{"compound": "Pd4FePt3", "space_group": "I4/mmm", "method": "PET-OMat-S (machine-learned potential)", "polycrystalline shear modulus in the Voigt-Reuss-Hill approximation [GPa]": 58.12, "E_Hill [GPa]": 155.9, "elastic stiffness c11 [GPa]": 265.7, "elastic stiffness c12 [GPa]": 92.96, "elastic stiffness c13 [GPa]": 137.1, "elastic stiffness c33 [GPa]": 209.2}
{"compound": "Ag3Cu3Sn2", "space_group": "Pmm2", "method": "PET-OMat-S (machine-learned potential)", "polycrystalline shear modulus in the Voigt-Reuss-Hill approximation [GPa]": 16.89, "E_Hill [GPa]": 47.53, "polycrystalline Poisson's ratio ν (Hill average)": 0.407, "longitudinal sound speed in the polycrystalline material [km s⁻¹]": 3.438, "transverse elastic wave velocity in the polycrystal [km s⁻¹]": 1.361, "θD from the mean sound velocity [K]": 178.2}
{"compound": "PtFe4", "space_group": "I4/mmm, no. 139", "method": "EAM (force field)", "polycrystalline shear modulus in the Voigt-Reuss-Hill approximation [GPa]": 86.41, "E_Hill [GPa]": 228.0}
{"compound": "CoPt", "space_group": "Pm-3m", "method": "EAM (force field)", "remark": "doubtful: the cell is unstable against strain in DFT", "polycrystalline shear modulus in the Voigt-Reuss-Hill approximation [GPa]": 40.96, "E_Hill [GPa]": 116.1, "elastic stiffness c11 [GPa]": 245.7, "elastic stiffness c12 [GPa]": 226.7, "elastic stiffness c44 [GPa]": 95.87, "polycrystalline Poisson's ratio ν (Hill average)": 0.417, "measured": "CoPt (phase not stated): Young's modulus 196.13 GPa (tempered after quenching, partly ordered)"}
{"compound": "InAlAsBi", "space_group": "Pmm2", "method": "PBE+D3", "polycrystalline shear modulus in the Voigt-Reuss-Hill approximation [GPa]": 22.85, "E_Hill [GPa]": 58.99, "polycrystalline Poisson's ratio ν (Hill average)": 0.291, "longitudinal sound speed in the polycrystalline material [km s⁻¹]": 3.667, "transverse elastic wave velocity in the polycrystal [km s⁻¹]": 1.992, "θD from the mean sound velocity [K]": 211.4}
{"compound": "Ag2CoSn", "space_group": "Pmm2, no. 25", "method": "MACE-MPA-0 (machine-learned potential)", "polycrystalline shear modulus in the Voigt-Reuss-Hill approximation [GPa]": 25.10, "E_Hill [GPa]": 69.03, "polycrystalline Poisson's ratio ν (Hill average)": 0.375, "longitudinal sound speed in the polycrystalline material [km s⁻¹]": 3.621, "transverse elastic wave velocity in the polycrystal [km s⁻¹]": 1.617, "θD from the mean sound velocity [K]": 211.2}
{"compound": "Cs2CuBiBr6", "space_group": "P4/mmm, no. 123", "method": "PET-MAD-S 1.6 (machine-learned potential)", "polycrystalline shear modulus in the Voigt-Reuss-Hill approximation [GPa]": 11.48, "E_Hill [GPa]": 30.04, "elastic stiffness c11 [GPa]": 51.15, "elastic stiffness c12 [GPa]": 13.15, "elastic stiffness c13 [GPa]": 16.83, "elastic stiffness c33 [GPa]": 39.79}
{"compound": "Fe3Co2Ni", "space_group": "P4/mmm, no. 123", "method": "MACE-MPA-0 (machine-learned potential)", "polycrystalline shear modulus in the Voigt-Reuss-Hill approximation [GPa]": 79.81, "E_Hill [GPa]": 210.1, "elastic stiffness c11 [GPa]": 242.2, "elastic stiffness c12 [GPa]": 169.6, "elastic stiffness c13 [GPa]": 164.6, "elastic stiffness c33 [GPa]": 234.6}
{"compound": "Zn4S3Se", "space_group": "P3m1", "method": "SevenNet-l3i5 (machine-learned potential)", "polycrystalline shear modulus in the Voigt-Reuss-Hill approximation [GPa]": 26.83, "E_Hill [GPa]": 70.77, "elastic stiffness c11 [GPa]": 103.1, "elastic stiffness c12 [GPa]": 51.25, "elastic stiffness c13 [GPa]": 39.54, "elastic stiffness c33 [GPa]": 118.9}
{"compound": "AuGaBi2", "space_group": "P4/mmm, no. 123", "method": "PET-OMAD-S (machine-learned potential)", "polycrystalline shear modulus in the Voigt-Reuss-Hill approximation [GPa]": 8.16, "E_Hill [GPa]": 23.59, "elastic stiffness c11 [GPa]": 78.41, "elastic stiffness c12 [GPa]": 69.86, "elastic stiffness c13 [GPa]": 67.55, "elastic stiffness c33 [GPa]": 75.40}
{"compound": "wurtzite GaAs", "method": "MACE-MPA-0 (machine-learned potential)", "polycrystalline shear modulus in the Voigt-Reuss-Hill approximation [GPa]": 31.75, "E_Hill [GPa]": 82.06, "elastic stiffness c11 [GPa]": 110.7, "elastic stiffness c12 [GPa]": 50.29, "elastic stiffness c13 [GPa]": 32.55, "elastic stiffness c33 [GPa]": 140.6, "measured": "GaAs (F-43m): shear modulus 46.6 GPa; GaAs (zincblende, F-43m): Young's modulus 120 GPa"}
{"compound": "InSc3N4", "space_group": "P4/mmm", "system": "on the lattice of YSc3N4", "method": "PET-OMat-S (machine-learned potential)", "polycrystalline shear modulus in the Voigt-Reuss-Hill approximation [GPa]": 110.8, "E_Hill [GPa]": 269.0, "elastic stiffness c11 [GPa]": 327.9, "elastic stiffness c12 [GPa]": 35.20, "elastic stiffness c13 [GPa]": 105.2, "elastic stiffness c33 [GPa]": 261.6}
{"compound": "YH3", "space_group": "Pm-3m", "method": "PBEsol", "polycrystalline shear modulus in the Voigt-Reuss-Hill approximation [GPa]": 13.66, "E_Hill [GPa]": 36.44, "elastic stiffness c11 [GPa]": 102.3, "elastic stiffness c12 [GPa]": 3.50, "elastic stiffness c44 [GPa]": 3.45}
{"compound": "CoNiTi2O6", "space_group": "R3, no. 146", "method": "MACE-MPA-0 (machine-learned potential)", "polycrystalline shear modulus in the Voigt-Reuss-Hill approximation [GPa]": 72.34, "E_Hill [GPa]": 191.3, "elastic stiffness c11 [GPa]": 305.4, "elastic stiffness c12 [GPa]": 152.0, "elastic stiffness c13 [GPa]": 112.9, "elastic stiffness c33 [GPa]": 260.4}
{"compound": "Ti2N", "space_group": "P-3m1", "method": "SevenNet-0 (machine-learned potential)", "remark": "doubtful: the cell is unstable against strain in DFT", "polycrystalline shear modulus in the Voigt-Reuss-Hill approximation [GPa]": 66.45, "E_Hill [GPa]": 169.7, "elastic stiffness c11 [GPa]": 249.6, "elastic stiffness c12 [GPa]": 70.22, "elastic stiffness c13 [GPa]": 60.86, "elastic stiffness c33 [GPa]": 257.5}
{"compound": "MgCd2HgTe4", "space_group": "Amm2, no. 38", "method": "PET-MAD-S 1.6 (machine-learned potential)", "polycrystalline shear modulus in the Voigt-Reuss-Hill approximation [GPa]": 10.49, "E_Hill [GPa]": 28.79}
{"compound": "TiWSi4", "space_group": "Amm2, no. 38", "method": "PET-MAD-S 1.6 (machine-learned potential)", "polycrystalline shear modulus in the Voigt-Reuss-Hill approximation [GPa]": 94.71, "E_Hill [GPa]": 237.2, "polycrystalline Poisson's ratio ν (Hill average)": 0.252, "longitudinal sound speed in the polycrystalline material [km s⁻¹]": 6.423, "transverse elastic wave velocity in the polycrystal [km s⁻¹]": 3.699, "θD from the mean sound velocity [K]": 510.4}
{"compound": "Ca2ZrTiO6", "space_group": "Pmm2, no. 25", "method": "rigid-ion Morse (force field)", "remark": "doubtful: it relaxed to a cell whose proportions differ from the given one's by over 8%", "polycrystalline shear modulus in the Voigt-Reuss-Hill approximation [GPa]": 83.83, "E_Hill [GPa]": 213.4, "polycrystalline Poisson's ratio ν (Hill average)": 0.273, "longitudinal sound speed in the polycrystalline material [km s⁻¹]": 8.123, "transverse elastic wave velocity in the polycrystal [km s⁻¹]": 4.539, "θD from the mean sound velocity [K]": 642.0}
{"compound": "SnSi2O6", "space_group": "C2", "method": "rigid-ion Morse (force field)", "polycrystalline shear modulus in the Voigt-Reuss-Hill approximation [GPa]": 14.34, "E_Hill [GPa]": 35.33}
{"compound": "BaFe2HfO6", "space_group": "R3", "method": "SevenNet-l3i5 (machine-learned potential)", "polycrystalline shear modulus in the Voigt-Reuss-Hill approximation [GPa]": 47.03, "E_Hill [GPa]": 123.3, "elastic stiffness c11 [GPa]": 225.2, "elastic stiffness c12 [GPa]": 93.54, "elastic stiffness c13 [GPa]": 53.03, "elastic stiffness c33 [GPa]": 157.6}
{"compound": "TaSi5C6", "space_group": "Pm, no. 6", "method": "MACE-MPA-0 (machine-learned potential)", "polycrystalline shear modulus in the Voigt-Reuss-Hill approximation [GPa]": 107.0, "E_Hill [GPa]": 270.9}
{"compound": "TaSnSi8C10", "space_group": "R3m, no. 160", "method": "PET-MAD-S 1.6 (machine-learned potential)", "polycrystalline shear modulus in the Voigt-Reuss-Hill approximation [GPa]": 144.1, "E_Hill [GPa]": 348.7, "elastic stiffness c11 [GPa]": 411.9, "elastic stiffness c12 [GPa]": 97.24, "elastic stiffness c13 [GPa]": 76.49, "elastic stiffness c33 [GPa]": 479.4}
{"compound": "KSrAu2Al2", "space_group": "Cm, no. 8", "method": "PET-OMat-S (machine-learned potential)", "polycrystalline shear modulus in the Voigt-Reuss-Hill approximation [GPa]": 18.59, "E_Hill [GPa]": 48.08}
{"compound": "zinc-blende CdSe", "space_group": "F-43m, no. 216", "method": "PBE+D3(BJ)", "polycrystalline shear modulus in the Voigt-Reuss-Hill approximation [GPa]": 13.78, "E_Hill [GPa]": 37.81, "elastic stiffness c11 [GPa]": 59.34, "elastic stiffness c12 [GPa]": 43.96, "elastic stiffness c44 [GPa]": 20.37, "measured": "CdSe (F-43m): Young's modulus 53 GPa (film, on GaSb (211)B substrate, nanoindentation); CdSe (P63mc): shear modulus 15.3 GPa"}